DFT results

We ran RPA@r2SCAN on Co2 Mo1 Ru1 (I4/mmm, No. 139) (remark: doubtful: it includes the strain energy of another functional's geometry) and found that its ΔE_f is 0.1 eV/atom.

When Ge1 O8 Si2 Zr1 (Pm, No. 6) is calculated with r²SCAN, the volume is 9 Å³ per atom.

When Zn3Ga2Se6 (R3) (-1% biaxial strain in the (10-10) plane) is calculated with HSE, the theoretical VBM–CBM gap is 2.2 eV.

We ran HSE on Co1 Ni2 (Cmcm, No. 63) and found that its ΔE_f is -0.1 eV/atom.

When ordered Cs0.5K0.5ZnP (P-3m1, No. 164) is calculated with GGA-PBEsol, the lowest zone-center optical phonon frequency (negative if imaginary) is 51.15 cm⁻¹.

When Ba6 O8 Sn1 (Fm-3m, No. 225) is calculated with SevenNet-l3i5 (machine-learned potential), the ΔE_f is -2.4 eV/atom.

When Ag4 Au3 (Immm, No. 71) is calculated with TM, the density of states within about 0.2 eV of the Fermi energy is 0.267 states/eV per atom.

We ran PET-OMat-S (machine-learned potential) on Ga1 Sr3 (P4/mmm, No. 123) and found that its volume is 42 Å³ per atom.

When TaMoIr2Co4 (Amm2) is calculated with GGA-PBEsol, the density of states within about 0.2 eV of the Fermi energy is 0.780 states/eV per atom, the spin polarisation near the Fermi level is 2.29 %, the VRH shear modulus G is 158.2 GPa, the polycrystalline Young's modulus (Hill) is 404.7 GPa, the maximum local spin moment is 0.192 Bohr magnetons and the Hill-averaged Poisson ratio is 0.279.

When ordered SrCd0.5Zn0.5OSe (P3m1, No. 156) (in the unit cell of Sr2CdZnO2S2) is calculated with MACE-MPA-0 (machine-learned potential), the VRH shear modulus G is 26.52 GPa, the polycrystalline Young's modulus (Hill) is 71.43 GPa, the C11 is 116.8 GPa, the C12 is 66.99 GPa, the C13 is 59.89 GPa and the C33 is 97.62 GPa.

When Al1 Sc2 Se1 (R3m, No. 160) is calculated with MS1, the volume is 22 Å³ per atom.

We ran SevenNet-l3i5 (machine-learned potential) on K2GeBr6 (I4/m) (on the lattice of K2GeCl6) and found that its bulk modulus B is 30 GPa.

We ran rev-vdW-DF2 on ordered Hf0.8Zr0.2S1.8Te0.2 (P3m1, No. 156) (-1% (0001) biaxial strain) and found that its volume is 23 Å³ per atom.

When Au3 Cu1 Ir4 Ni2 Pt6 (P1, No. 1) (at 3 GPa) is calculated with r²SCAN, the density of states within about 0.4 eV of the Fermi energy is 1.058 states/eV per atom.

When C2H8ClN5O (P-1) (-4.5% uniaxial strain along [001], other dimensions held) is calculated with HSE06+D3(BJ) (remark: doubtful), the CBM effective mass is 4.09 mₑ.

When CaRuFeGe2 (I-4m2) is calculated with r²SCAN, the theoretical VBM–CBM gap is 0.0 eV.

As measured, unstrained C6H6N4O2 (P-1) has a volume of 9.31 Å³/atom (153 K, diffraction). When C6H6N4O2 (P-1, No. 2) (+3% (001) biaxial strain) is calculated with HSE06+D3, the volume is 9 Å³ per atom.

When AlB2-type ZrB2 (P6/mmm) (-2% uniaxial strain along [0001]) is calculated with GGA-PBEsol, the density of states within about 0.2 eV of the Fermi energy is 0.114 states/eV per atom, the strain energy E_s is 5.198 meV atom⁻¹ and the uniaxial stress (tension positive) is -8.219 GPa.

We ran r²SCAN on Co5 Mo3 (P4/mmm, No. 123) (remark: not the ground state) and found that its magnetization M is 0.9 μ_B/atom.

When Ta3Co5 (Cmmm) (-3.6% uniaxial strain along [010], other dimensions held) is calculated with r²SCAN, the density of states within about 0.2 eV of the Fermi energy is 0.851 states/eV per atom and the uniaxial stress (tension positive) is -14.24 GPa.

When Au7 Ge1 (Fm-3m, No. 225) is calculated with r²SCAN, the volume is 18 Å³ per atom.

When FeCoPd4Ni10 (C2/m) (-1% uniaxial strain along [010]) is calculated with HSE, the magnetization M is 0.9 μ_B/atom.

When ordered Hg0.5Zn0.5S0.75Te0.25 (R3m, No. 160) (+0.5% (11-20) biaxial strain) is calculated with r²SCAN, the ε_zz (z normal to the (11-20) plane) is -0.566 %.

As measured, As2 S3 (amorphous) has a refractive index of 2.4 (infrared). When As2 S3 (P2_1/m, No. 11) is calculated with rev-vdW-DF2 (remark: doubtful), the energy at which optical absorption first reaches 10 per micrometre is 1.223 eV, the index of refraction n for 589 nm light is 4.425 and the imaginary refractive index (589 nm) is 2.544.

When KAg3ZrSe2S2 (Cmm2) is calculated with vdW-DF3-opt2, the theoretical E_g^dir is 1.655 eV.

We ran WC on Co2 Mg3 (P-3m1, No. 164) and found that its volume is 17 Å³ per atom.

When AuAgPd2In2 (P3m1) (+3% biaxial strain in the (0001) plane, other dimensions held) is calculated with r²SCAN (remark: doubtful), the strain energy E_s is 27.79 meV atom⁻¹.

We ran GGA-PBEsol on FeCo3Al2 (P4/mmm) (+1% uniaxial strain along [001], other dimensions held) and found that its strain energy E_s is 0.941 meV atom⁻¹ and its uniaxial stress (tension positive) is 2.873 GPa.

When C10H14MgN4O8 (P-1, No. 2) is calculated with r2SCAN+rVV10 (remark: doubtful), the hole effective mass (harmonic mean over directions) is 8.599 mₑ.

We ran rVV10 on H4 I4 Se1 Te3 Zr4 (R3m, No. 160) and found that its CBM effective mass is 0.71 mₑ.

When Pb2Hg2SSe3 (P3m1) is calculated with GGA-PBEsol, the ΔE_f is -0.2 eV/atom.

We ran GW (G0W0 from HSE06) on ordered AuAl0.25Ga0.75O2 (P1, No. 1) and found that its theoretical E_g^dir is 1.600 eV.